Computed values

Formula, Symmetry, System, Functional, Remark, Theoretical E_gap [eV], experimental value
ZrHfCa2O6, P4/mmm, -, HSE06@PBE, -, 5.3, -
SeMoO6, -, "atomically thin sheet, keeping the WMoO6 lattice", HSEsol, -, 0.0, -
ordered Mg0.375Zn0.625O, P3m1, "[11-20], [0001] shear strain component = +4.5%", HSE06@PBE, -, 3.1, -
KYF4 (potassium yttrium tetrafluoride), R-3m, -, GW (G0W0 from PBE), -, 10.4, -
ordered Ti0.25Zr0.75O2, P2/m, keeping the TiRu3O8 lattice, vdW-DF2, -, 2.9, -
Ge3CO8, Cmmm, -, HSE06@PBE, -, 2.6, -
GaS (gallium(II) sulfide), P63/mmc, NiAs-type input structure, DFT (LDA), -, 0.0, "GaS (layered hexagonal, P63/mmc): band gap 2.52 eV (photoconductivity spectroscopy)"
γ-Si3N4, Fd-3m, -, HSEsol, -, 4.7, "band gap 5.05 eV (γ, spinel, direct)"
ilmenite-type zinc metastannate, R-3, -, hybrid DFT (HSE06), -, 3.3, "band gap 3.7 eV (powder, optical absorption)"
hexagonal Ge2Sb2Te5, P-3m1, -, PBE0@PBE, "doubtful: the k-points may have missed a band edge, or a crossing of bands", 1.0, optical gap 0.5 eV (hexagonal)
AlGaSc2O6, R3, -, DFT (r2SCAN), -, 5.4, -
GeVCSn, P3m1, -, AM05, not the ground state, 0.0, -
ordered WS0.75Se1.25, P3m1, under biaxial strain of +1% in the (0001) plane, HSE06@PBE, -, 1.1, -
ordered Ga0.25Al0.75N, P-43m, -, DFT (PBEsol), -, 3.3, "Ga0.25Al0.75N (alloy, wurtzite, P63mc): band gap 5.25 eV (film, 300 K, deep-UV photoluminescence)"
AuNi2Sn, Fm-3m, -, DFT (PBEsol), -, 0.0, -
ordered SnS0.6Te0.4, I4/mmm, -, RPBE, -, 0.0, -
Hf2GeSiO8, I-4, under biaxial strain of +0.8% in the (001) plane, HSE06@PBE, -, 6.5, -
Cs2GeCl3I3, R3m, under uniaxial strain of +1.5% in the [0001] direction, hybrid DFT (HSE06), -, 1.1, -
ordered W0.5Mo0.5S2, R3m, under uniaxial strain of +3% in the [1-100] direction, PBE+D3(BJ), -, 0.7, "W0.5Mo0.5S2 (R3m): band gap 2.2 eV (nanostructure, 1 layer, 295 K, scanning tunnelling spectroscopy)"
GaMg2AgS4, Pmn21, -, DFT (PBEsol), -, 2.2, -
Ga2InAsSb2, I-4m2, "[100] axis strained by +1%, remaining dimensions unchanged", DFT (r2SCAN), -, 0.0, -
HfLaNO2, Pmma, -, HSE06@PBE, -, 2.5, HfLaNO2 (Pnma): band gap 3.35 eV
Pb3Mg, Pm-3m, keeping the MgIn3 lattice, DFT (r2SCAN), -, 0.0, -
B1 aluminum nitride, -, under biaxial strain of -1.5% in the (110) plane, GW (G0W0 from PBE), -, 6.0, "unstrained AlN (wurtzite, P63mc): band gap 6.2 eV (300 K, direct)"